Simulation summary

Formula, Symmetry, System, Theory, Remark, Result, measured
As1 Ga1 In2 Sb2, P-4m2, -, HISS, -, calculated bandgap 0.60 eV, -
As1 Pd1 Y1, P-6m2, -, DFT-PBEsol, -, intrinsic resistivity at 300 K 38.7 μΩ-cm, -
double perovskite Ba2ScTaO6, -, -, DFT-r2SCAN, -, calculated bandgap 3.63 eV, "band gap = 4.66 eV (powder, diffuse reflectance)"
Ir1 Sn1 Te1, P21/c, -3% biaxial strain in the (001) plane, PET-OMat-S (machine-learned potential), without LO-TO splitting, highest-frequency Γ mode without LO–TO splitting 235 cm^-1, -
Ca2 O6 Sb1 Y1, R3, -, SevenNet-0 (machine-learned potential), without LO-TO splitting, highest-frequency Γ mode without LO–TO splitting 674 cm^-1, -
LaNiSi, I41md, -, DFT-r2SCAN, -, volume 20.4 Å³ per atom, -
Fe1 Mn4, I4/m, at 6 GPa, MACE-MPA-0 (machine-learned potential), without LO-TO splitting, highest-frequency Γ mode without LO–TO splitting 239 cm^-1, -
VSTe, P3m1, on the lattice of SnSTe, TASK, -, density of electronic states g(E) within roughly 0.2 eV on either side of the Fermi level 0.888 states/eV per atom; near-EF spin polarization 53.58 %; max. atomic spin moment ms 2.222 Bohr magnetons, -
PtS, P42/mmc, -0.5% uniaxial strain along [100], rev-vdW-DF2, -, volume 18.9 Å³ per atom, unstrained PtS (P42/mmc): volume = 18.36 Å³/atom (diffraction)
C1 Mo1 N1 Ti3, Amm2, -, vdW-DF, -, density of electronic states g(E) within roughly 0.2 eV on either side of the Fermi level 0.603 states/eV per atom, -
Mo1 N2 Ti3, Imm2, -, PET-OMat-S (machine-learned potential), -, bulk elastic modulus 180 GPa, -
In1 Sn1, P4/mmm, -, TPSS, -, formation energy from the elements -0.02 eV/atom, -